First-principles data

At the PBEsol level, GeO<sub>7</sub>SiY<sub>2</sub> (Pm, #6) (remark: doubtful: it includes the strain energy of another functional's geometry) shows an E<sub>form</sub> of -2.97 eV per atom.

At the PBEsol level, Mo2BC (I-4m2) (-2% biaxial strain in the (001) plane) shows a strain along the (001) plane normal of 4.532 %.

At the PET-OMAD-S (machine-learned potential) level, Li2TaPO6 (P4/m) shows an arithmetic mean of the Voigt and Reuss shear moduli of 133.0 GPa, a Hill-averaged Young's modulus of 323.0 GPa, an elastic constant C<sub>11</sub> of 333.8 GPa, an elastic constant C<sub>12</sub> of 140.4 GPa, an elastic constant C<sub>13</sub> of 73.40 GPa and an elastic constant C<sub>33</sub> of 456.1 GPa.

When LaS (Fm-3m) at ambient pressure is measured, the melting point is 2330 °C. According to PBEsol, rock-salt lanthanum monosulfide (under an applied pressure of 3 GPa) has an average DOS within approximately ±0.2 eV of the Fermi level of 0.525 states/eV per atom, a mean Fermi velocity ⟨v<sub>F</sub>⟩ of 7.447 10⁵ m/s and a melting point of 2976 K.

At the PBEsol level, a sheet of GaTe (+6% biaxial strain in its plane) shows an E<sub>vac</sub> − E<sub>VBM</sub> of 5.24 eV.

According to rev-vdW-DF2, AsAl3B2N6 (P3m1) has a unit-cell edge length a of 2.920 Å, a unit-cell parameter c of 15.46 Å, a ρ<sub>calc</sub> of 3.804 g/cc and an average nearest-neighbor distance of 1.738 Å.

At the PBEsol level, GeO<sub>8</sub>SiTiZr (I-4m2, #119) (under an applied pressure of 10 GPa) shows a unit-cell edge length a of 6.391 Å, a unit-cell parameter c of 6.117 Å, a ρ<sub>calc</sub> of 4.889 g/cc and an average nearest-neighbor distance of 1.756 Å.

According to HSEsol, strontium titanium lead oxide (SrTi<sub>2</sub>PbO<sub>6</sub>) (P4/mmm, #123) (under an applied pressure of 2 GPa) has a calculated lowest direct band-gap energy E<sub>dir</sub> of 3.329 eV.

At the HSE06 level, lead tin hafnium oxide (Pb<sub>3</sub>SnHf<sub>2</sub>O<sub>9</sub>) (P4/mmm, #123) shows a calculated lowest direct band-gap energy E<sub>dir</sub> of 3.592 eV.

According to SevenNet-l3i5 (machine-learned potential), Al<sub>2</sub>As<sub>2</sub>GaSb (I-4m2, #119) has an E<sub>form</sub> of -0.32 eV per atom.

At the LDA level, scandium aluminum arsenide (ScAlAs<sub>2</sub>) (P4/mmm, #123) shows a bulk modulus B<sub>0</sub> of 91 GPa.

According to MS2, intermetallic NiCu<sub>4</sub> (R-3m, #166) (remark: doubtful: it includes the strain energy of another functional's geometry) has an E<sub>form</sub> of 0.02 eV per atom.

At the PBE level, indium gallium nitride (InGaN<sub>2</sub>) (P3m1, #156) shows a volume of 14.1 Å³ per atom.

Experiment gives YNi2Si2 (I4/mmm) at ambient pressure a volume of 14.97 Å³/atom (diffraction). According to PW91, yttrium nickel silicide (YNi<sub>2</sub>Si<sub>2</sub>) (I4/mmm, #139) (under an applied pressure of 6 GPa) has a volume of 14.5 Å³ per atom.

According to EAM (force field), CoNiAl2 (P4/mmm) (at 1.5 GPa) has a volume of 11.5 Å³ per atom.

At the HSE06 level, HfO<sub>8</sub>Si<sub>2</sub>Zr (C222, #21) (fixed HfZrTi<sub>2</sub>O<sub>8</sub> cell) shows a calculated electronic band gap of 5.21 eV.

At the PBEsol level, Mn<sub>2</sub>SSe (C2/m, #12) ([001] axis strained uniaxially by +1.6%) (remark: doubtful: the gap is so narrow that the bands may be inverted) shows a m<sub>h</sub>* (harmonic average over directions) of 0.195 m_e.

At the PBEsol level, trigonal Al4Te2SeS (P3m1) ((0001) in-plane biaxial strain of +0.8%) shows a calculated lowest direct band-gap energy E<sub>dir</sub> of 0.952 eV.

According to PET-OMAD-S (machine-learned potential), BBaF<sub>10</sub>P (P-62m, #189) (+0.5% isotropic strain within the (0001) plane) has a volume of 14.9 Å³ per atom.

At the PBE level, HfH<sub>2</sub> (hafnium dihydride) (Fm-3m, #225) (fixed TiH<sub>2</sub> cell) shows an average nearest-neighbor distance of 1.914 Å and an average nearest-neighbor distance at the 8-coordinate Hf site of 1.914 Å.

According to SevenNet-0 (machine-learned potential), indium aluminum oxide (InAl<sub>3</sub>O<sub>6</sub>) (R3, #146) has an E<sub>form</sub> of -2.62 eV per atom.

According to r²SCAN, In2PAs (R3m) has a calculated electronic band gap of 0.26 eV.

According to r²SCAN, zinc-blende GeSi has an arithmetic mean of the Voigt and Reuss shear moduli of 64.31 GPa, a Hill-averaged Young's modulus of 154.0 GPa, a relative energy E<sub>rel</sub> (reference: Imm2 structure) of 6.25 meV/atom, a Voigt-Reuss-Hill Poisson ratio ν<sub>VRH</sub> of 0.198 and a theoretical Vickers hardness (H<sub>v</sub>, empirical model) of 9.710 GPa.

At the LDA level, Sc3InN4 (P21/m) (-1.5% uniaxial strain along [100]) shows a calculated electronic band gap of 0.68 eV.